Simulation summary

ordered Hg0.5Zn0.5Se in R3m, no. 160 | PBEsol+D3(BJ) | volume per atom 25 Å³ per atom
NiCoPt2 in Cmmm, +2% biaxial strain in the (010) plane | PBEsol | volume per atom 13 Å³ per atom
Al6 Au1 La2 Mn1 in P4mm, no. 99 | PBE | volume per atom 21 Å³ per atom
HfO2 in Pca21, +1% uniaxial strain along [100] | LDA | volume per atom 11 Å³ per atom [experimental value: unstrained HfO2 (P21/c): volume 11.53 Å³/atom (diffraction)]
silver(I) selenide (Ag2Se) in I4/mmm, no. 139, biaxially strained by +1% in the (001) plane | PBE | volume per atom 22 Å³ per atom [experimental value: unstrained Ag2Se (P212121): volume 19.86 Å³/atom (290 K, diffraction)]
B1 Ni2 Ta2 V2 in I-4m2, no. 119 | PBE | volume per atom 13 Å³ per atom
ordered Zn0.25Cd0.75O in P-43m, no. 215, uniaxial strain ∥ [001]: +0.75% | PBE | volume per atom 16 Å³ per atom
VMnAlC in P-6m2 | PBE | volume per atom 12 Å³ per atom